Computed values

| compound | space group | case | method | result | experiment |
|---|---|---|---|---|---|
| NbSn2 | Fddd | -1.2% uniaxial strain along [001] | GGA-PBEsol | a 5.644 Å; unit cell dimension b 9.843 Å; c-axis lattice parameter 18.83 Å; crystal density 8.391 g/cc; average nearest-neighbour interatomic distance 2.867 Å; shortest bond length from Nb to its first coordination sphere 2.831 Å | NbSn2 (Fddd): a = 5.648, b = 9.86, c = 19.127 Å (diffraction, on the paper's own axes); unstrained NbSn2 (Fddd): density 8.08 g/cm³ |
| NbMo2N3 | P-6m2 | - | r²SCAN | a 2.877 Å; c-axis lattice parameter 17.19 Å; crystal density 8.806 g/cc; average nearest-neighbour interatomic distance 2.190 Å; shortest bond length from Nb to its first coordination sphere 2.219 Å; maximum first-shell bond length around niobium 2.220 Å | - |
| ordered Zn0.5Cd0.5O | P4/mmm, no. 123 | at 3 GPa | GGA-PBEsol | a 3.186 Å; c-axis lattice parameter 4.492 Å; crystal density 7.640 g/cc; average nearest-neighbour interatomic distance 2.246 Å; shortest bond length from O to its first coordination sphere 2.246 Å; maximum first-shell bond length around oxygen 2.253 Å | - |
| Ti3C2Ge MAX phase | - | +1.5% biaxial strain in the (0001) plane | GGA-PBEsol | a 3.109 Å; c-axis lattice parameter 17.57 Å; crystal density 5.423 g/cc; average nearest-neighbour interatomic distance 2.214 Å; shortest bond length from C to its first coordination sphere 2.088 Å; maximum first-shell bond length around carbon 2.194 Å | unstrained Ti3C2Ge (P63/mmc): a = 3.07, c = 17.76 Å, density 5.55 g/cm³ |